Simulation summary

crystal & symmetry & system & theory & remark & result & lab value \\
\hline
TiSi2O6 & C2 & -1.5% biaxial strain in the (001) plane & PBE & - & hole effective mass (harmonic mean over directions) 2.622 m₀; strain energy per atom 1.812 meV per atom; average in-plane stress (σ$_{xx}$ + σ$_{yy}$)/2 (tensile > 0) -0.948 GPa & - \\
tungsten nitride (W$_{2}$N) & P$\bar{3}$1m & -1% biaxial strain in the (0001) plane & optB88-vdW & - & strain energy per atom 1.702 meV per atom; average in-plane stress (σ$_{xx}$ + σ$_{yy}$)/2 (tensile > 0) -2.273 GPa & - \\
thallium chromium sulfide (TlCrS$_{2}$) & R$\bar{3}$m & - & PBEsol & not the ground state & volume 21 Å³ per atom & TlCrS2 (R3m): volume = 19.80 Å³/atom (diffraction) \\
β-tin-type InSb & I$\bar{4}$m2 & -1% biaxial strain in the (001) plane & PET-OMAD-S (machine-learned potential) & - & strain energy per atom 1.762 meV per atom; average in-plane stress (σ$_{xx}$ + σ$_{yy}$)/2 (tensile > 0) -1.075 GPa & - \\
lithium bismuth zirconium sulfide (LiBiZr$_{2}$S$_{6}$) & Pmm2 & - & MACE-MPA-0+D3(BJ) (machine-learned potential) & without LO-TO splitting & top zone-centre optical mode 393 cm^-1 & - \\
Cd5Hg3Te8 & Pm & Pm order with 46% unlike pairs & vdW-DF-cx & doubtful: it includes the strain energy of another functional's geometry & E$_{f}$ -0.2 eV atom⁻¹ & - \\
hafnium zirconium sulfide (HfZrS$_{4}$) & - & 2D sheet, +2.4% uniaxial strain along a shortest lattice vector & GLLB-SC & - & hole effective mass (harmonic mean over directions) 0.302 m₀ & - \\
chromium molybdenum carbide (CrMoC$_{2}$) & P4/mmm & - & PBE & - & magnetic moment per atom 0.5 μ_B/atom & - \\
Ge1 S4 Sn1 & I$\bar{4}$ & +0.8% uniaxial strain along [100] & MACE-MPA-0 (machine-learned potential) & - & strain energy per atom 0.103 meV per atom; stress along the uniaxial loading direction (positive for tension) 0.150 GPa & - \\
Si1 Te1 Zr1 & P4/nmm & on the lattice of ZrSiSe & PBEsol & - & elastic tensor component C$_{33}$ 230.2 GPa; elastic tensor component C$_{44}$ 124.3 GPa; Poisson's ratio (Voigt–Reuss–Hill average) 0.254; polycrystalline longitudinal sound velocity 6.384 km s⁻¹; transverse acoustic velocity v$_{T}$ in polycrystalline form 3.667 km s⁻¹; Θ$_{D}$ (elastic) 462.9 K & - \\
cubic CdTe & - & on the lattice of HgTe & PBE+D3(BJ) & - & conduction-band effective mass 0.05 m₀ & unstrained CdTe (F-43m): electron mass = 0.096 m_e \\
lithium copper sulfide (LiCuS) & P6$_{3}$/mmc & - & PBE & doubtful & ε$_{s}$ 41 & - \\
Al3 Bi1 Sb2 & I$\bar{4}$m2 & - & LDA & - & E$_{f}$ -0.1 eV atom⁻¹ & - \\
InAlO3 & R3 & - & HSE06@PBE & - & calculated VBM–CBM gap 3.8 eV & - \\
rock-salt TiN & - & +1.5% uniaxial strain along [001] & PET-OMat-S (machine-learned potential) & - & min. optical phonon freq. at Γ (imag. as negative) 447.3 cm^-1 & - \\
AlB2-type VB$_{2}$ & - & -3% biaxial strain in the (0001) plane & PBE & - & volume 8 Å³ per atom & unstrained VB2 (P6/mmm): volume = 7.82 Å³/atom (diffraction) \\
Sn3Si5 & C2/c & -3.6% uniaxial strain along [100], other dimensions held & PET-OMat-S (machine-learned potential) & - & strain energy per atom 13.42 meV per atom; stress along the uniaxial loading direction (positive for tension) -4.797 GPa & - \\
zinc-blende ZnS & F-43m & - & GW (G0W0@PBE) & - & calculated direct band gap 3.103 eV & band gap = 3.7 eV (zinc blende) \\
Ta-Mo-Cu-Al compound TaMo$_{2}$Cu$_{2}$Al$_{6}$ & Cm & -1.6% biaxial strain in the (001) plane & PBE & - & volume 15 Å³ per atom & - \\
B2 CoFe & Pm-3m & - & PBE & - & volume 12 Å³ per atom & volume = 11.66 Å³/atom (diffraction) \\
GeSi5N8 & R-3m & - & PBEsol & - & volume 9 Å³ per atom & - \\
alpha-quartz GeO$_{2}$ & - & - & HSEsol & - & calculated direct band gap 5.274 eV & band gap = 6.6 eV (hexagonal, quartz type) \\
lead niobium titanium oxide (Pb$_{2}$NbTiO$_{6}$) & P4/mmm & - & revTPSS & - & near-Fermi-level density of states (DOS, window half-width ≈ 0.2 eV) 0.227 states/eV per atom & - \\
Ge3Si3N8 & Pm & +0.75% uniaxial strain along [100] & PBEsol & - & volume 11 Å³ per atom & - \\
CrTaTe₄ & P6̄m2, hexagonal & - & LDA (VWN) & - & spin polarization near E$_{F}$ 26.40 %; maximum local spin moment 2.139 Bohr magnetons & - \\
BiSbSTe2 & Cm & +1.6% biaxial strain in the (100) plane & PBE+D3(BJ) & - & volume 30 Å³ per atom & - \\
CeScSi-type GdTiGe & - & -3% biaxial strain in the (001) plane, other dimensions held & PET-OMat-S (machine-learned potential) & - & strain energy per atom 20.94 meV per atom; average in-plane stress (σ$_{xx}$ + σ$_{yy}$)/2 (tensile > 0) -5.441 GPa & - \\
Mn2 S1 Se1 & R$\bar{3}$m & +1.5% biaxial strain in the (0001) plane & PBE & - & maximum local spin moment 4.139 Bohr magnetons; strain energy per atom 3.127 meV per atom; average in-plane stress (σ$_{xx}$ + σ$_{yy}$)/2 (tensile > 0) 1.855 GPa & - \\
Ge1 Sc2 Se4 & - & 2D sheet & vdW-DF-C09 & doubtful & valence band maximum below the vacuum level 5.1 eV & - \\
reidite (ZrSiO4) & I41/a & +1% biaxial strain in the (100) plane & PBEsol & - & ε$_{s}$ 16 & unstrained ZrSiO4 (tetragonal, I41/amd): static permittivity = 12 \\
Ge1 Hf1 O8 Sn1 Zr1 & I$\bar{4}$ & - & HSE06 & - & calculated VBM–CBM gap 5.3 eV & - \\
MgSnO3 & R3c & -3% uniaxial strain along [0001] & PBEsol & - & avg. transverse strain ε$_{T}$ 0.768 % & - \\